Simulation summary

Within r2SCAN+rVV10, YScIn2N4 in I-4m2 is found to have a conduction-band effective mass of 0.21 m0.

Within PBEsol, Ag1 Ir1 Mo1 Ru1 in #156 is found to have an average volume per atom of 14.8 A^3/atom.

Within PBE+D3(BJ), B2 P1 Sb1 in #160 (uniaxially strained by -3% along [0001]) is found to have a calculated VBM–CBM gap of 0.48 eV.

MgZnSe2 in R-3m (-3.6% uniaxial strain along [0001], other dimensions held) was studied in PBEsol, where its ΔE vs. the undeformed cell equals 11.23 meV atom⁻¹ and its uniaxial normal stress (compression negative) equals -5.069 GPa.

Within PBE, ScAlN2 in R3m (on the lattice of GaAlN2) (remark: doubtful) is found to have a direction-averaged hole mass m_h (harmonic mean) of 3.713 m0.

Within PBEsol+D3(BJ), NaN3 in R-3m (+3% uniaxial strain along [11-20]) (remark: doubtful: the cells may differ in a second way, such as a distortion that only some of them made, so their differences needn't come from the stated change) is found to have a direction-averaged hole mass m_h (harmonic mean) of 2.507 m0.

Mg1 O1 was studied in LDA, where its bulk modulus B_0 equals 172 GPa. In experiments on it, the bulk modulus is 161.6 GPa (rocksalt, single crystal, ultrasonic resonance).

Ge1 Mg1 N2 in #166 was studied in PBEsol, where its bulk modulus B_0 equals 198 GPa.

Within MACE-MPA-0 (machine-learned potential), AlAg in P3m1 is found to have an average volume per atom of 16.9 A^3/atom. In experiments on AlAg (R-3m), the volume is 17.18 Å³/atom (diffraction).

Within GFN1-xTB (tight binding), ordered In0.5Ga0.5N in #115 ((110) plane strained biaxially by -2%) is found to have a ΔE vs. the undeformed cell of 4.429 meV atom⁻¹ and an average in-plane stress (tensile positive) of -2.418 GPa.

As1 B3 N2 in #119 was studied in PBE, where its calculated VBM–CBM gap equals 0.77 eV.

delafossite CuGaO2 in R-3m was studied in PET-OMAD-S (machine-learned potential), where its average volume per atom equals 10.9 A^3/atom. In experiments on it, the volume is 11.32 Å³/atom (diffraction).